DFT results

When GaKGeAs2 (P6_3mc, #186) is calculated with DFT (r2SCAN), the volume is 25 Å³/atom. When Be3CaO4 (P-62c, #190) is calculated with DFT (r2SCAN), the ΔH_f is -3.0 eV/atom. We ran DFT (r2SCAN) on CuLi2F6 (P4_2/mnm, #136) and found that its total magnetic moment per atom is 0.0 Bohr magnetons per atom. When Re3FeO12 (Fd-3, #203) is calculated with r2SCAN+U, the density ρ is 3.57 g cm⁻³ and the energy relative to competing phases is 23 meV atom⁻¹. We ran a learned potential, which relaxed it where DFT didn't on TlI3 (Pnma) and found that its volume of the structure optimised with an ML potential alone is 42.91 Å³/atom, its ML-potential formation energy at its own relaxed geometry is -0.276 eV/atom and its ΔE_hull from MLFF-only structural relaxation is 58 meV atom⁻¹. We ran DFT-PBE on SnCaF6 (R-3, #148) and found that its density ρ is 2.94 g cm⁻³, its energy relative to competing phases is -124 meV atom⁻¹ and its cohesive energy per atom is 4.57 eV/atom. We ran hybrid DFT (HSE06) on ilmenite-type calcium tin oxide and found that its calculated band gap is 4.8 eV. In the lab, it shows a band gap of 4.4 eV (powder, optical absorption). We ran hybrid DFT (HSE06) on La3HfBi5 (P63/mcm) and found that its calculated band gap is 0.0 eV.